DFT results

Q: What does r2SCAN+rVV10 give for full-Heusler Rh<sub>2</sub>MnSi?
A: The volume is 13.1 Å³/atom.

Q: What does r2SCAN+rVV10 give for antimony arsenide (space group #166)?
A: The volume is 26.1 Å³/atom.

Task: estimate the r2SCAN+rVV10 result for Hf2TiN4 (space group Cmc21).
Answer: volume 11.0 Å³/atom

Task: estimate the r2SCAN+rVV10 result for WFeBi<sub>2</sub> (space group #8).
Answer: volume 24.7 Å³/atom

Q: What does DFT-r2SCAN give for SrAg<sub>2</sub>SnO<sub>4</sub> (space group #12)?
A: The volume is 16.6 Å³/atom.

Experiment gives KTeF5 (Pbcm) a volume of 17.39 Å³/atom (diffraction).
Q: What does r2SCAN+rVV10 give for potassium pentafluorotellurate (space group #57)?
A: The volume is 16.4 Å³/atom.

Q: What does DFT-r2SCAN give for GdNbSiN4 (space group Cc)?
A: The volume is 14.6 Å³/atom.

Q: What does DFT-r2SCAN give for BaNi2Al (space group Cmme)?
A: The volume is 24.4 Å³/atom.

Q: What does r2SCAN+U give for FeSi2O6 (space group C2/c)?
A: The volume is 12.3 Å³/atom.

Task: estimate the DFT-r2SCAN result for Mn<sub>2</sub>CoNiAs<sub>2</sub> (space group #160).
Answer: volume 14.4 Å³/atom

Task: estimate the DFT-r2SCAN result for Al<sub>6</sub>ON<sub>3</sub> (space group #156).
Answer: volume 11.8 Å³/atom

Q: What does DFT-r2SCAN give for ScZrTa<sub>3</sub>C<sub>5</sub> (space group #160)?
A: The volume is 11.7 Å³/atom.

Q: What does DFT-r2SCAN give for Ti<sub>2</sub>RuSi (space group #157)?
A: The volume is 14.8 Å³/atom.

Task: estimate the DFT-r2SCAN result for Y<sub>2</sub>ZnRuO<sub>6</sub> (space group #11).
Answer: volume 11.6 Å³/atom

Q: What does r2SCAN+rVV10 give for MgAl<sub>2</sub>SiN<sub>4</sub> (space group #31)?
A: The volume is 10.5 Å³/atom.

Experimentally, TiBO3 (R-3c) has a volume of 9.42 Å³/atom (diffraction).
Task: estimate the DFT-r2SCAN result for titanium borate (space group #15).
Answer: volume 9.4 Å³/atom

Task: estimate the r2SCAN+rVV10 result for Cu2TeS3 (space group P-1) (no spin).
Answer: volume 20.4 Å³/atom

Task: estimate the DFT-r2SCAN result for TlAuHfO<sub>5</sub> (space group #1).
Answer: volume 14.1 Å³/atom

Task: estimate the DFT-r2SCAN result for SrTa<sub>3</sub>O<sub>4</sub> (space group #140).
Answer: volume 14.3 Å³/atom

Q: What does DFT-r2SCAN give for phosphorus oxynitride (space group #5)?
A: The volume is 9.6 Å³/atom.

Task: estimate the DFT-r2SCAN result for Sc<sub>2</sub>WCoOs<sub>4</sub>B<sub>2</sub> (space group #10).
Answer: volume 13.3 Å³/atom

Task: estimate the DFT-r2SCAN result for Au<sub>2</sub>TaF<sub>3</sub> (space group #15).
Answer: volume 16.0 Å³/atom

Q: What does DFT-r2SCAN give for Th2COSe (space group P3m1)?
A: The volume is 20.8 Å³/atom.

Task: estimate the DFT-r2SCAN result for ScGaO<sub>2</sub> (space group #12).
Answer: volume 13.0 Å³/atom

Task: estimate the r2SCAN+rVV10 result for Ge<sub>2</sub>SiS<sub>6</sub> (space group #33).
Answer: volume 22.5 Å³/atom

Task: estimate the DFT-r2SCAN result for HfNi2N (space group P4/nmm).
Answer: volume 11.8 Å³/atom

Task: estimate the DFT-r2SCAN result for Cu<sub>2</sub>TiO<sub>5</sub> (space group #63).
Answer: volume 10.8 Å³/atom

Task: estimate the DFT-PBEsol result for titanium arsenide (space group #194).
Answer: volume 16.8 Å³/atom

Q: What does DFT-r2SCAN give for CoNi<sub>3</sub>Ge<sub>2</sub> (space group #164)?
A: The volume is 11.6 Å³/atom.

Task: estimate the r2SCAN+rVV10 result for RuNb<sub>2</sub>O<sub>7</sub> (space group #12).
Answer: volume 13.3 Å³/atom

Q: What does DFT-r2SCAN give for BaV2Sb2 (space group Pmm2)?
A: The volume is 27.2 Å³/atom.

Task: estimate the DFT-r2SCAN result for SrAlO<sub>2</sub>F (space group #9).
Answer: volume 15.8 Å³/atom